Calculated properties

| crystal | symmetry | system | functional | remark | result | expt. |
|---|---|---|---|---|---|---|
| cubic V4Cr3Sn | Im-3m, no. 229 | - | GGA-PBE | - | shear modulus 90 GPa; Young's modulus 235 GPa | - |
| tetragonal potassium aluminate (KAlO2) | I-42d, no. 122 | - | HSE | - | computed least direct gap 5.81 eV | - |
| rhombohedral Ca3LaBi3 | R3c, no. 161 | - | r²SCAN+rVV10 | - | density 6.46 g/cm³; energy above competing phases -19 meV/atom; cohesive energy 3.79 eV/atom | - |
| monoclinic lithium tetrafluoroborate (LiBF4) | Cc, no. 9 | - | r²SCAN, under hydrostatic pressure | - | bulk modulus under hydrostatic pressure 5 GPa | - |
| tetragonal AgIn3As2Te2 | P-4m2, no. 115 | - | HSE | - | computed least direct gap 0.42 eV | - |
| tetragonal gadolinium oxytelluride (Gd2O2Te) | I4/mmm, no. 139 | - | r²SCAN | - | density 7.95 g/cm³; energy above competing phases -146 meV/atom; cohesive energy 6.39 eV/atom | - |
| MnFeCo | Pnma | - | r²SCAN | - | density 7.69 g/cm³; cohesive energy 4.27 eV/atom; states at Fermi level 0.59 per eV per atom | - |
| tetragonal Ag4IrO4 | I4/m, no. 87 | - | r²SCAN | - | density 9.27 g/cm³; energy above competing phases 121 meV/atom; cohesive energy 3.62 eV/atom | - |
| orthorhombic SrNiPd4Sb3 | Cmc21, no. 36 | spin-paired calculation | r²SCAN | - | formation energy -0.58 eV per atom | - |
| orthorhombic EuMgHF3 | Cmc21, no. 36 | - | r²SCAN | the magnetic order is undecided | largest atomic moment 6.72 μB; magnetisation 1.05 T; lead of parallel spins over the best other order 0.0 meV per magnetic atom | - |
| Ba2MnSnO6 | R-3m | - | r²SCAN | - | formation energy -2.47 eV per atom | - |
| orthorhombic RbAlCl4 | Pnma, no. 62 | - | r²SCAN | - | electronic permittivity by r2SCAN 2.36 | - |
| tetragonal RbAuBr3 | I4/mmm, no. 139 | - | HSE | - | computed least direct gap 0.65 eV | - |
| tetragonal EuZn2Ge2 | I4/mmm, no. 139 | - | r²SCAN | - | largest atomic moment 6.86 μB; magnetisation 0.83 T; size of the spin polarisation at Fermi level 47 %; lead of parallel spins over the best other order 6 meV per magnetic atom | saturation moment per atom = 1.32 μB (powder, in a saturating field, 2 K, magnetization at 5.5 T) |
| rhombohedral lanthanum oxybromide (LaOBr) | R-3m, no. 166 | - | HSE | - | computed least direct gap 5.34 eV | LaOBr (P4/nmm): band gap = 5.35 eV (powder, diffuse reflectance) |
| rhombohedral cesium metaborate (CsBO2) | R-3c, no. 167 | - | r²SCAN | - | volume 18.9 Å³ per atom | volume = 18.71 Å³/atom (diffraction) |